Simulation summary

DFT (r2SCAN) run on SiC [P6_3] finished: electron effective mass = 0.38 m_e [experiment: SiC (phase not stated): electron mass = 0.6 m_e (mean value)]
DFT (r2SCAN) run on LiCa2Mg2AlN4 [P-1] finished: bulk modulus = 109 GPa
DFT (r2SCAN) run on MgO [P6_3/mmc] finished: formation energy = -2.92 eV/atom [experiment: MgO (periclase, Fm-3m): formation enthalpy = -143.84 kcal/mol]
DFT (r2SCAN) run on LuInF6 [Pmn21], (100) surface finished: surface energy = 0.46 J/m2
DFT (r2SCAN) run on Nb2Ni5Pd [P21/m], (001) surface, no spin finished: surface energy = 1.58 J/m2
DFT (r2SCAN) run on Hf5Ru8In5 [I4/m], (110) surface finished: surface energy = 1.51 J/m2
DFT (r2SCAN) run on Zn7Ga14Ge10N32 [Pm] finished: formation energy = -0.44 eV/atom
hybrid DFT (HSE06) run on Cu2S [P43212] finished: calculated least direct gap = 1.95 eV [experiment: Cu2S (monoclinic low chalcocite, P21/c): smallest direct gap = 1.28 eV (nanostructure, film, UV-visible reflectance)]
the study of adsorption in HSE06+D4 (starting from r2SCAN's structures) run on Pt2GeAsS2 [P2_1], (001) surface (remark: at this coverage) finished: adsorption energy of H by HSE06+D4 = -0.31 eV
DFT (r2SCAN) run on TiTa2Nb2Ni14Te [I-4m2] finished: density = 9.73 g/cm³, energy above competing phases = 35 meV/atom, cohesive energy = 5.37 eV/atom, states at Fermi level = 0.42 per eV per atom
DFT (r2SCAN) run on Ta3Nb2V2S2 [I4/mmm] (remark: the magnetic order is undecided) finished: magnetic moment = 0.00 μB/atom
G0W0 from r2SCAN run on Cs3BO3 [R-3c] finished: calculated band gap by G0W0 = 3.75 eV
r2SCAN+rVV10 run on Zn3O2(CO3) [P-62m], no spin finished: formation energy = -1.44 eV/atom
DFT (r2SCAN) run on Mn5Pt6Sb5 [I-4], (101) surface finished: surface energy = 1.05 J/m2
the study of adsorption in HSE06 (starting from r2SCAN's structures) run on Y2O3 [R-3c], (01-12) surface finished: adsorption energy of H by HSE06 = 0.86 eV
r2SCAN+rVV10 run on LiCuZn2Ga2Si6S6 [C2/m] finished: volume = 19.6 Å³/atom